Computed values

Q: What does r2SCAN+rVV10 give for PbMgP2Se6 (R3)?
A: The density is 4.89 g/cm³, the energy above competing phases is 34 meV/atom and the cohesive energy is 3.36 eV/atom.

Q: What does r²SCAN give for NiCr2O4 (Fd-3m)?
A: The largest atomic moment is 2.38 μB and the magnetisation is 0.00 T.
As measured, it has a saturation moment per atom of 0.0471 μB (spinel, 4 K). As measured, NiCr2O4 (Fddd) has an ordered moment of 1.83 μB (for Ni, 2 K, neutron powder diffraction).

Task: estimate the r²SCAN result for Gd2LuFeO6 (P21/c).
Answer: largest atomic moment 6.85 μB, magnetisation 0.00 T and lead of parallel spins over the best other order -8 meV per magnetic atom

Q: What does r2SCAN+U give for ZnCrF6 (R-3)?
A: The calculated least direct gap is 1.09 eV.

Q: What does PBE give for V2SiO4 (Fd-3m)?
A: The net moment is 0.86 μB per atom.

Task: estimate the PBE result for Fe2TcSi (I4/mmm).
Answer: energy of formation -0.12 eV per atom

Task: estimate the r²SCAN result for beta1-Ni3Si.
Answer: bulk modulus 241 GPa

Q: What does r2SCAN+rVV10 give for CsTlY2Te4 (P2/m)?
A: The density is 5.74 g/cm³, the energy above competing phases is 40 meV/atom and the cohesive energy is 4.15 eV/atom.

Q: What does RPBE give for ZrNH (F-43m) (compare: mixture)?
A: The volume in RPBE is 10.71 Å³ per atom and the formation energy in RPBE is -0.962 eV per atom.

Q: What does r²SCAN give for RbMg2Mn2As3 (P4mm)?
A: The energy of formation is -0.68 eV per atom.

Q: What does r²SCAN give for LuYOs6B4 (P6/mmm)?
A: The net moment is 0.00 μB per atom.

Task: estimate the r2SCANh result for PoO2 (Pbcn) (no spin).
Answer: calculated band gap 3.47 eV

Q: What does r²SCAN give for KMnCrSe2 (Cccm)?
A: The net moment is 0.00 μB per atom.

Task: estimate the r2SCAN+U result for K3Mn2Sb3O12 (P1).
Answer: largest atomic moment 4.16 μB, magnetisation 0.00 T and lead of parallel spins over the best other order -4 meV per magnetic atom

Q: What does r²SCAN give for MgNi3GeSe2 (R-3m)?
A: The energy of formation is -0.41 eV per atom.

Task: estimate the r²SCAN result for Si7B6O23 (Ima2).
Answer: net moment 0.00 μB per atom